With PBEsol, we obtain for LaGd₂SnO (P4/mmm, No. 123) (remark: not the ground state) a DOS near EF (about ±0.2 eV) of 1.209 states/eV per atom, a degree of spin polarisation around EF of -24.47 % and a maximum local spin moment of 6.794 Bohr magnetons. With PBEsol, we obtain for SrTaAsO6 (P312) (remark: without LO-TO splitting) a highest optical phonon frequency at Γ of 748 cm⁻¹. With HSE03, we obtain for RuCo₂NiGe₂ (P3m1, No. 156) a magnetic moment per atom of 0.65 Bohr magnetons per atom. Calculations on ScTaPt₄Ga₂ (P6̄m2, No. 187) with MACE-MPA-0 (machine-learned potential) (remark: without LO-TO splitting) yield a highest optical phonon frequency at Γ of 220 cm⁻¹. Calculations on EuZnSbF (P4/nmm, No. 129) (+1.5% shear strain between [001] and [100]) with HSE06 yield a magnetic moment per atom of 1.75 Bohr magnetons per atom. Calculations on Pd5AgSe (P4/mmm) with PBEsol+DMFT yield a largest lasting magnetic moment of any d shell in the paramagnetic regime of 0.024 Bohr magnetons, a max. d-shell μ_inst of 0.713 Bohr magnetons and a quasiparticle mass renormalization of 1.065. With r2SCAN, we obtain for hexagonal iron germanide (P6/mmm, No. 191) (+3% uniaxial strain along [0001]) a calculated bandgap of 0.00 eV. In the lab, unstrained FeGe (hexagonal kagome (CoSn type), P6/mmm) shows a band gap of 0 eV (metallic, no gap). With HISS, we obtain for Ni₂AgCu₅ (C2/m, No. 12) (-1% biaxial strain in the (010) plane) a calculated bandgap of 0.00 eV.